rock salt LaN was studied in LAK, where its lattice constant a equals 5.355 Å. Measurements on it find a = 5.3 Å (NaCl type).
MnAl2O4 spinel (space group Fd-3m) was studied in rev-vdW-DF2, where its elastic constant C33 equals 262 GPa, its elastic constant C44 equals 92.3 GPa and its elastic constant C66 equals 92.3 GPa. When MnAl2O4 (Fd-3m) is measured, the C44 is 124.9 GPa (single crystal, Brillouin scattering).
MgCu2 Laves phase was studied in BEEF-vdW, where its volume equals 15.0 Å³/atom. In the lab, it shows a volume of 14.42 Å³/atom (diffraction).
Within RPBE, Ba3MgNb2O9 (space group P-3m1) is found to have an electronic permittivity of 4.77.
K2Hg(CN)4 (space group Fd-3m) was studied in LDA, where its energy of formation equals 0.06 eV/atom. In the lab, K2Hg(CN)4 (Fd-3m) shows a formation enthalpy of -32.2 kJ/mol.
Within r2SCAN-L, defect chalcopyrite HgGa2Se4 is found to have a theoretical band gap of 1.19 eV. Experimentally, it has a band gap of 1.95 eV (300 K, unpolarized, optical absorption).
monoclinic CuMnO2 was studied in LAK, where its lattice constant a equals 5.725 Å, its lattice constant b equals 2.916 Å, its lattice constant c equals 5.937 Å and its cell angle β equals 104.21 degrees. Experimentally, CuMnO2 (C2/m) has a = 5.592, b = 2.883, c = 5.892 Å (on the paper's own axes).
K3Cr2P3S12 (space group P21/c) was studied in BEEF-vdW (remark: it relaxed far from the starting structure), where its energy of formation equals -0.77 eV/atom.